Computed values

r2SCAN run on La4RhIn (C2/c, #15), Al_In defect, 1 out of 4 finished: a = 9.011 Å, unit-cell edge length b = 14.55 Å, unit-cell parameter c = 6.251 Å, average distance from the dopant site to its 10 nearest neighbors = 3.445 Å, lattice volume change on a per-atom basis = -1.012 %
HSE06 run on TaNbMoMn (P4mm, #99), (110)-oriented surface, 8.8 Å thick layer (remark: doubtful: the cells may be in different spin or electronic states, so their differences needn't come from the stated change) finished: average DOS within approximately ±0.2 eV of the Fermi level = 0.585 states/eV per atom
HSE06 run on Pd3Au8 (C2/m, #12) finished: average DOS within approximately ±0.4 eV of the Fermi level = 0.232 states/eV per atom
PET-OMat-S (machine-learned potential) run on Ba3Sr5Ca2Zn2 (Imm2, #44) finished: bulk modulus B_0 = 13 GPa
LDA run on SnAs (R3m, #160) finished: volume = 27.0 Å³ per atom
LDA run on KRhO2 (R-3m), N substituting for O, 25% N (remark: doubtful) finished: total spin moment m_s of the cell = 0.265 Bohr magnetons, max. atomic spin moment m_s = 0.134 Bohr magnetons
PBEsol run on MgSnO3 (Cmcm, #63) finished: formation energy = -2.07 eV/atom
PBEsol+DMFT run on VCrIrSi (F-43m, #216), In_Si defect, doped with 25% indium finished: largest local d moment surviving at long times in the paramagnet = 0.340 Bohr magnetons, max. d-shell μ_inst = 1.931 Bohr magnetons
OFR2 run on Sc3FeSi3 (C2/m), Ti substituting for Sc (10-fold site), 1 in 18 finished: average DOS within approximately ±0.4 eV of the Fermi level = 0.632 states/eV per atom
r2SCAN-L run on cubic BaZrO3, Cr_Zr defect, 1 out of 8 finished: calculated largest E_g near the Fermi energy = 2.008 eV, calculated E_LUMO − E_HOMO = 0.000 eV; vs lab value: undoped BaZrO3 (Pm-3m): band gap 5.1 eV (powder, UV-vis diffuse reflectance)
r2SCAN run on Zr7C2N5 (P-1), O substituting for N (site 1 of 3), 1 in 10 finished: average DOS within approximately ±0.4 eV of the Fermi level = 0.289 states/eV per atom
HISS run on LaScRhSi2 (I-4m2, #119), (100)-oriented surface, 8.3 Å thick layer finished: calculated bandgap energy = 0.00 eV
WC run on MgHg2Se3 (Imm2, #44), (100)-oriented surface, 10.8 Å thick layer (remark: doubtful: it includes the strain energy of another functional's geometry) finished: surface energy per unit area = 0.28 J/m²
r2SCAN+D3(BJ)-ATM+SOC run on HfZrMoRh (P4mm), Ag substituting for Rh, 1 in 8 finished: average DOS within approximately ±0.4 eV of the Fermi level = 0.742 states/eV per atom
B3PW91 run on alpha′-Ga2S3 (Cc, #9), As_S defect (site 1 of 3), 1 out of 24 finished: calculated E_LUMO − E_HOMO = 1.532 eV, total spin moment m_s of the cell = 1 Bohr magnetons, max. atomic spin moment m_s = 0.378 Bohr magnetons
PBEsol run on V7Cr (I4/mmm, #139) finished: calculated bandgap energy = 0.00 eV
HSE06 run on Zr3Ta2C5, slab model of the (100) surface, t_film ≈ 14 Å, surface ∥ parent {211}_cubic, outermost Ta → Cr finished: calculated bandgap energy = 0.00 eV
PBEsol run on ordered In0.25Al0.75Sb (Cm, #8) finished: calculated bandgap energy = 0.89 eV
PBEsol run on NaBC (P63/mmc, #194), (11-20)-oriented surface, 4.2 Å thick layer finished: E_vac − E_VBM = 3.30 eV
HSE06 run on Ge2PtSe2Te2, Ga_Ge defect in a sheet, 1 out of 10 finished: calculated largest E_g near the Fermi energy = 0.930 eV, max. atomic spin moment m_s = 0.103 Bohr magnetons
PBEsol run on AuCu2Sn3 (P-3m1, #164), Al_Sn defect (site 2 of 3), 1 out of 18 finished: substitution energy E_sub = -0.08 eV
WC run on KGaPo2 (I4/mcm), (101) surface, 11.0 Å film (remark: doubtful: it includes the strain energy of another functional's geometry) finished: surface energy per unit area = 0.32 J/m²
MACE-MPA-0 (machine-learned potential) run on Ca3La4 (I4/mmm, #139), (101)-oriented surface, 3.7 Å thick layer (remark: doubtful: the cells may differ in a second way, such as a distortion that only some of them made, so their differences needn't come from the stated change) finished: surface energy per unit area = 0.57 J/m²
LDA run on U3Ru2RhSn3 (P-6, #174) (remark: doubtful: it includes the strain energy of another functional's geometry) finished: formation energy = -0.19 eV/atom
HSE12s run on Sc4Ir2PdZn (R-3m, #166), Ga_Zn defect, 1 out of 4 finished: average DOS within approximately ±0.4 eV of the Fermi level = 0.417 states/eV per atom
r2SCAN run on MgLa2YCo (P4/mmm, #123), neutral Va_Y defect, periodic cell with 30 atoms finished: average DOS within approximately ±0.4 eV of the Fermi level = 1.073 states/eV per atom
HSE06 run on Fe3Pt2Ni (P4/mmm, #123), (110)-oriented surface, 5.6 Å thick layer finished: calculated bandgap energy = 0.00 eV
r2SCAN run on ordered PdGe0.5Si0.5 (P4mm, #99), Pt_Pd defect (10-fold site), 1 out of 16 finished: substitution energy E_sub = -0.16 eV
HSE06 run on BaAl2Ge2 (I4/mmm), (100) surface, 8.5 Å film finished: workfunction = 3.83 eV
LDA run on La3Al3Si (Imm2, #44), (010)-oriented surface, 6.6 Å thick layer finished: workfunction = 3.34 eV
LAK run on Li2CaI4 (C2/m), (110) surface, 13.0 Å film finished: E_vac − E_VBM = 6.75 eV
r2SCAN run on YAg5 (F-43m, #216), Zn_Ag defect (6-fold site), 1 out of 20 finished: a = 7.730 Å, average distance from the dopant site to its 6 nearest neighbors = 2.653 Å, lattice volume change on a per-atom basis = -0.982 %